First-principles data

| Formula | Space group | Method | Result | expt. |
|---|---|---|---|---|
| C4H6AuClN2 | P-1 | r2SCAN+rVV10 | E_above_hull 242 meV atom⁻¹; energy of cohesion 4.39 eV per atom; ρ_calc 3.33 g/cm3; DFT+SOC formation energy -0.129 eV per atom | - |
| TiIrGe | Pnma | r2SCAN | electric field gradient (EFG) Vzz at titanium nuclei -2.06 ×10²¹ V/m²; (Vxx − Vyy)/Vzz at the Ti site 0.51; Ti NQCC (absolute value) 12.3 MHz; Ti NQR frequency ν_NQR (highest line) 2.56 MHz; electric field gradient (EFG) Vzz at germanium nuclei 3.20 ×10²¹ V/m²; (Vxx − Vyy)/Vzz at the Ge site 0.21 | - |
| Mg5Ag4 | P63/mcm | r2SCAN | spectral reflectance R(λ) at 450 nm 78 %; spectral reflectance R(λ) at 550 nm 81 %; spectral reflectance R(λ) at 633 nm 83 %; spectral reflectance R(λ) at 650 nm 83 % | - |
| CsHgBr3 | C2/c | HSE06 | calculated smallest direct band-gap energy Eg,dir 2.21 eV; calculated Eg (with SOC) 2.00 eV; calculated smallest same-k valence-to-conduction gap with SOC 2.17 eV | CsHgBr3 (trigonal noncentrosymmetric, P32): band gap = 3.0 eV (powder, UV-vis diffuse reflectance) |
| CuPdF5 | Immm | r2SCAN | distance between the nearest copper and fluorine atoms 1.81 Å; distance between the nearest palladium and fluorine atoms 1.95 Å | - |
| RaSr2As2 | P-3m1 | r2SCAN+rVV10 | me* 0.69 m_e | - |
| LiTl2InCl6 | Fm-3m | r2SCAN+rVV10 shifted to the HSE06 gap | refractive index extrapolated to infinite wavelength 1.94; ε_inf 3.75; refractive index at 589 nm 1.98; V-number 30; energy at which direct absorption first reaches 1 per micrometre 5.07 eV; calculated absorption onset energy minus bandgap 0.71 eV | - |
| HfRhIn | P-62m | r2SCAN | Hf 5d PDOS per atom integrated over occupied states 2.9; Hf 5d-band center vs. EF (occupied states) -2.39 eV; Rh 4d PDOS per atom integrated over occupied states 8.3; Rh 4d-band center vs. EF (occupied states) -2.72 eV; In 5s PDOS per atom integrated over occupied states 1.0; In 5s-band center vs. EF (occupied states) -6.43 eV | - |